DFT-r2SCAN run on SrCdBiH (P3m1) finished: density ρ = 6.75 g cm⁻³, ΔE vs. competing phases = 9 meV atom⁻¹, atomisation energy per atom = 2.42 eV/atom
DFT-r2SCAN run on potassium ferrate (K2FeO4) (P-3m1) finished: density ρ = 2.75 g cm⁻³, atomisation energy per atom = 4.06 eV/atom; vs expt.: K2FeO4 (Pnma): density = 2.829 g/cm³
DFT-r2SCAN run on matlockite-type calcium hydride chloride finished: density ρ = 2.54 g cm⁻³, ΔE vs. competing phases = -31 meV atom⁻¹, atomisation energy per atom = 3.65 eV/atom; vs expt.: density = 2.45 g/cm³ (PbClF type, 298 K)
DFT-r2SCAN run on NiMnS2 (P3m1) finished: computed Eg = 0.96 eV
DFT-HSE06 run on La2SbS5Br (Pnma) finished: computed Eg = 2.07 eV
DFT-r2SCAN run on LaYOs4P4 (P4/mmm) finished: net magnetic moment μ = 0.00 μ_B/atom
r²SCAN+U run on Ba2CrWO6 (I4/mmm) finished: average volume per atom = 13.0 A^3/atom
PBEsol+DMFT at 600 K with a fixed double counting, paramagnetic run on HfFeCo (Imma), double counting: fixed, kelvin: 600 finished: DMFT bandgap Eg in the PM phase = 0.0 eV, DMFT mass enhancement 1/Z = 2.0, DMFT Sommerfeld coefficient per mole of formula units = 21.8 mJ/(mol K²), largest long-time local moment (z component, paramagnetic DMFT) = 1.0 Bohr magnetons, largest instantaneous local magnetic moment along one axis from DMFT = 2.03 Bohr magnetons
DFT-r2SCAN run on Li5CoN2 (Pmmm) finished: net magnetic moment μ = 0.00 μ_B/atom
DFT-r2SCAN run on tellurium dioxide (TeO2) (P3121) finished: ε_elec from r2SCAN = 4.59; vs expt.: TeO2 (alpha, tetragonal paratellurite, P41212): electronic permittivity = 5.38 (single crystal, along c, 300 K, FT-IR reflectance)
r²SCAN+rVV10 run on UAsTe (I4/mmm) finished: heat of formation = -0.99 eV/atom
DFT-r2SCAN run on ruthenium tetraphosphide (RuP4) (P21/c) finished: average volume per atom = 15.7 A^3/atom; vs expt.: RuP4 (P-1): volume = 15.44 Å³/atom (diffraction)
DFT-PBE run on vacancy-ordered double perovskite cesium hafnium bromide (Fm-3m) finished: density ρ = 4.33 g cm⁻³, ΔE vs. competing phases = -78 meV atom⁻¹, atomisation energy per atom = 3.49 eV/atom
DFT-r2SCAN run on barium peroxide (BaO2) (P63/mmc) finished: density ρ = 4.74 g cm⁻³, ΔE vs. competing phases = 65 meV atom⁻¹, atomisation energy per atom = 4.57 eV/atom; vs expt.: BaO2 (tetragonal, I4/mmm): density = 5.43 g/cm³
r²SCAN+rVV10 run on D03 Ni3Sb, (110) facet, no spin finished: surface formation energy = 1.63 J m-2
DFT-r2SCAN run on KBrF6 (F-43m) finished: ε_elec from r2SCAN = 1.94